DFT results

ordered Ba0.5Ca0.5TiO3 (space group P4mm, #99); rigid-ion Morse (force field) (remark: doubtful); Hill shear modulus 90.98 GPa; Young's modulus (Voigt–Reuss–Hill average) 231.2 GPa; stiffness matrix element C11 247.6 GPa; stiffness matrix element C12 137.1 GPa; stiffness matrix element C13 125.2 GPa; stiffness matrix element C33 243.6 GPa
WMoO6 (space group P4mm); PET-OMat-S (machine-learned potential) (remark: without LO-TO splitting); highest optical phonon frequency at Γ 964 cm^-1
ferroelectric LiNbO3 (space group R3c); GGA-PBEsol (remark: without LO-TO splitting); highest optical phonon frequency at Γ 877 cm^-1 [experimental value: LiNbO3 (R-3): highest zone-centre phonon = 738 cm⁻¹ (powder, Raman scattering)]
MoSeTe (space group P63mc, #186), pressure: 8 GPa; LDA (remark: without LO-TO splitting); highest optical phonon frequency at Γ 339 cm^-1
Li (space group Fm-3m), +2% biaxial strain in the (111) plane; GGA-PBE; mean atomic volume 21 Å3/atom [experimental value: unstrained Li (Fm-3m): volume = 21.35 Å³/atom (diffraction)]
PbTiN2 (space group P-6m2, #187); GGA-PBEsol; formation energy 0.1 eV atom⁻¹
AlB3N4 (space group Pmm2), at 1.5 GPa; GLLB-SC; effective mass of electrons 0.81 m_e
sodium tetrathiophosphate (space group P-421c, #114), pressure: 1.5 GPa; PET-OMat-S (machine-learned potential); mean atomic volume 21 Å3/atom [experimental value: Na3PS4 (P-421c) at ambient pressure: volume = 21.44 Å³/atom (300 K, diffraction)]
thortveitite-type indium pyrosilicate, ε_biax = +3% in the (100) plane; LDA; mean atomic volume 12 Å3/atom [experimental value: unstrained In2Si2O7 (C2/m): volume = 11.89 Å³/atom (300 K, diffraction)]
Ba2LuVO6 (space group Fm-3m, #225); r²SCAN; maximum site-projected spin moment 0.000 μB
Bi4Sn (space group I4/mmm); PBE+D3; mean atomic volume 31 Å3/atom
MoPt2Si3 (space group Pmc21, #26), uniaxial strain ε = -1.5% along [001]; GGA-PBE; lattice constant a 3.536 angstrom; cell parameter along the b axis 9.258 angstrom; cell parameter along the c axis 5.441 angstrom; D_calc 10.63 g cm⁻³; mean distance to the closest neighbouring atom 2.449 angstrom; shortest Si–neighbor distance in the first coordination shell 2.397 angstrom [experimental value: MoPt2Si3 (Pmc21): a = 3.484, b = 9.151, c = 5.482 Å (293 K, diffraction, on the paper's own axes)]
Heusler FeCo2Ge (space group Fm-3m); GGA-PBE; net spin moment 1.4 μ_B/atom [experimental value: saturation moment per atom = 1.385 μB (full-Heusler)]
AgAu2Sb (space group R-3m, #166), pressure: 4.5 GPa; LDA; DOS within ~0.2 eV of EF 0.401 states/eV per atom
ordered Ge0.75Si0.25O2 (space group P2/m, #10); PBE0@PBE; theoretical band-gap energy 5.0 eV
MgZnGe2O6 (space group R3); HSE06@PBE; theoretical band-gap energy 4.9 eV
ordered Al0.5InGa0.5O3 (space group P-6m2, #187); GGA-PBE (remark: without LO-TO splitting); highest optical phonon frequency at Γ 693 cm^-1
Zn4SSe2Te (space group P3m1), +0.8% biaxial strain in the (0001) plane; PBEsol+D3(BJ); directionally averaged hole effective mass (harmonic mean) 0.273 m_e; strain-induced change in total energy 0.896 meV atom⁻¹; average in-plane normal stress (+ tensile, − compressive) 1.038 GPa
alpha-PbO2-type tin(IV) oxide (space group Pbcn, #60); HSE06@PBE; theoretical smallest valence-to-conduction band gap at the same k-point 3.285 eV [experimental value: SnO2 (Pbcn): band gap = 3.74 eV (film, optical transmission)]
ordered InTe0.25Se0.375S0.375 (space group P3m1, #156), uniaxial strain ε = -1.6% along [1-100]; PET-MAD-S 1.6+D3(BJ) (machine-learned potential); strain-induced change in total energy 1.350 meV atom⁻¹; uniaxial tensile stress (negative in compression) -0.910 GPa
ordered Ba0.5Sr0.5Sb2O6 (space group P2/m, #10), uniaxial strain ε = +1.5% along [100]; GGA-PBEsol (remark: doubtful); directionally averaged hole effective mass (harmonic mean) 5.046 m_e
HfNiGe (space group F-43m), -2% biaxial strain in the (001) plane; MACE-MPA-0+D3(BJ) (machine-learned potential); frequency of the lowest Γ-point optical mode (negative values denote imaginary frequencies) 181.5 cm^-1
Ta2NbSbO10 (space group Pm, #6); GGA-PBE (remark: doubtful); directionally averaged hole effective mass (harmonic mean) 1.794 m_e
MgScPtSi (space group P63mc, #186), uniaxial strain ε = -3% along [1-100]; GGA-PBEsol; lattice constant a 4.223 angstrom; cell parameter along the c axis 8.684 angstrom; D_calc 7.093 g cm⁻³; mean distance to the closest neighbouring atom 2.608 angstrom; shortest Pt–neighbor distance in the first coordination shell 2.427 angstrom; longest center-to-vertex distance in the Pt coordination polyhedron 2.483 angstrom
Zn2NCl (space group R3m, #160); PBE+D3(BJ); lattice constant a 3.443 angstrom; cell parameter along the c axis 19.29 angstrom; D_calc 4.534 g cm⁻³; mean distance to the closest neighbouring atom 2.049 angstrom; shortest Cl–neighbor distance in the first coordination shell 2.431 angstrom; longest center-to-vertex distance in the Cl coordination polyhedron 2.431 angstrom
MgHgTe10 (space group C2/m); GGA-PBEsol; DOS within ~0.4 eV of EF 0.330 states/eV per atom
Co3Ir (space group Pmm2, #25), ε_biax = +2% in the (001) plane; GGA-PBE; DOS within ~0.2 eV of EF 1.118 states/eV per atom; spin polarization around the Fermi energy -30.81 %; maximum site-projected spin moment 1.828 μB; strain-induced change in total energy 11.35 meV atom⁻¹; average in-plane normal stress (+ tensile, − compressive) 7.607 GPa
Fe2PBr (space group R-3m), at 3 GPa; revTPSS; theoretical band-gap energy 0.0 eV
ordered Sn0.5Si0.5O2 (space group Cmmm, #65); LDA; bulk modulus 262 GPa
mercury monoxide (space group P3221, #154); PBE+D3(BJ); mean atomic volume 17 Å3/atom [experimental value: HgO (Imm2): volume = 16.13 Å³/atom (diffraction)]
Al2Mo (space group Fmmm); r²SCAN; theoretical band-gap energy 0.0 eV [experimental value: Al2Mo (phase not stated): band gap = 0 eV (metallic, no gap)]
2H-SnS2 (space group P-3m1), +0.8% biaxial strain in the (0001) plane; PET-OMAD-S+D3(BJ) (machine-learned potential); strain-induced change in total energy 1.183 meV atom⁻¹; average in-plane normal stress (+ tensile, − compressive) 1.113 GPa